- Cu2InGaO4 in P-3m1: MACE-MPA-0+D3(BJ) (machine-learned potential) volume 12.6 A^3/atom
- In2GeSiO7 in Cm, -2% (001) biaxial strain: PBEsol lattice parameter a 6.449 Å, length of lattice vector b 8.572 Å, unit-cell parameter c 4.921 Å, mass density 5.497 g/cm3, mean NN distance 1.759 Å, distance from silicon to the closest atom in its first coordination shell 1.604 Å
- CdHgSSe in R3m, ε_[0001] = +2.4%, uniaxial: PET-OMAD-S (machine-learned potential) softest optical mode frequency at q = 0 (negative if unstable) 27.15 1/cm
- PtVGeSi in Pm, +3% biaxial strain in the (001) plane, other dimensions held: PET-OMat-S (machine-learned potential) strain energy Es 25.34 meV/atom, avg. in-plane stress (+ = tension) 8.129 GPa
- VNbO4 in P2_1/c, without spin polarization: PBE volume 11.0 A^3/atom
- Ti2VCN2 in C2, Imm2 atomic arrangement: r2SCAN (remark: doubtful: it includes the strain energy of another functional's geometry) energy relative to the Immm ordering -3.207 meV/atom
- calcium dichloride in Fm-3m, +3.38% shear deformation between [110] and [001]: PBEsol mean NN distance 2.834 Å, distance from chlorine to the closest atom in its first coordination shell 2.834 Å, d_max from Cl to its first coordination shell 2.904 Å
- BiSbSTe2, 2D slab: r2SCAN computed lowest direct bandgap 1.299 eV
- B4NPSb2 in R3m: PBE enthalpy of formation 0.48 eV per atom
- ZrPtSe4, 2D slab: PBEsol electron affinity χ 4.91 eV
- CdSc2S4 in I-4: WC effective mass of electrons 1.38 m0
- rutile-type silicon(IV) oxide: PBEsol (remark: without LO-TO splitting) top zone-centre optical mode 925 1/cm [lab value: highest zone-centre phonon = 966.2 cm⁻¹ (Raman)]